1. strontium iridium gold carbide (Sr2IrAuC) [#123], Ca on the Sr site (CaSr), substituted fraction x = 1/12: r²SCAN a-axis length 5.459 Å, lattice parameter c 3.832 Å, ⟨d⟩ from the doped site to its 2 NNs 2.622 Å, relative change in volume per atom -1.132 %
2. Co-Pt-Ni-Cu compound CoPt4Ni2Cu [#99], Pd on the Ni site (PdNi) (site 2 of 2), dopant: Pd, 12.5%: GGA-PBEsol a-axis length 2.689 Å, lattice parameter c 14.51 Å, ⟨d⟩ from the doped site to its 12 NNs 2.672 Å, relative change in volume per atom 1.036 %
3. InGaO3 [Cmc21]: r2SCAN+D3(BJ) a-axis length 3.274 Å, lattice parameter b 14.65 Å, lattice parameter c 5.146 Å, calculated density 6.259 g cm⁻³, mean NN distance 1.917 Å, mean separation ⟨d⟩ between gallium and its 4 closest neighbors 1.876 Å
4. La-Ir-Cu compound La3Ir7Cu2 [#12]: r²SCAN a-axis length 9.341 Å, lattice parameter b 5.393 Å, lattice parameter c 9.077 Å
5. Heusler FeCo2Ge [Fm-3m], Bi substituting for Co, 1 in 16: r²SCAN a-axis length 5.821 Å, ⟨d⟩ from the doped site to its 8 NNs 2.710 Å, relative change in volume per atom 6.302 %
6. K3Zn2F7 [I4/mmm], Rb substituting for K (12-fold site), 1 in 6: r²SCAN a-axis length 4.068 Å, lattice parameter c 21.18 Å, ⟨d⟩ from the doped site to its 12 NNs 2.888 Å, relative change in volume per atom 1.106 %
7. indium aluminum selenide (InAlSe3) [#9], Ti on the In site (TiIn), substituted fraction x = 1/6: r2SCAN+D3(BJ) a-axis length 3.917 Å, lattice parameter b 20.16 Å, lattice parameter c 6.396 Å, ⟨d⟩ from the doped site to its 6 NNs 2.637 Å, relative change in volume per atom -1.387 %
8. Ni2TbB2C [#139]: GGA-PBEsol a-axis length 3.489 Å, lattice parameter c 10.33 Å, calculated density 8.185 g cm⁻³, mean NN distance 1.843 Å, shortest interatomic distance d_min 1.493 Å; vs observed: a = 3.548, c = 10.448 Å (diffraction)
9. beta-TiAl2O5 [#63], S on the O site (SO) (next to 2 Al and 1 Ti), substituted fraction x = 1/30: HSE a-axis length 3.482 Å, lattice parameter b 9.601 Å, lattice parameter c 10.12 Å, ⟨d⟩ from the doped site to its 3 NNs 2.243 Å, relative change in volume per atom 4.591 %
10. W2Rh9Zn [P4/mmm]: r²SCAN a-axis length 3.829 Å, lattice parameter c 11.44 Å
11. Co7Cu [Fm-3m], Au substituting for Cu, 1 in 4: GGA-PBEsol a-axis length 6.997 Å, ⟨d⟩ from the doped site to its 12 NNs 2.533 Å, relative change in volume per atom 1.809 %
12. α-CaF2, K on the Ca site (KCa), dopant: K, 25%: r²SCAN a-axis length 5.576 Å, ⟨d⟩ from the doped site to its 8 NNs 2.553 Å, relative change in volume per atom 7.733 %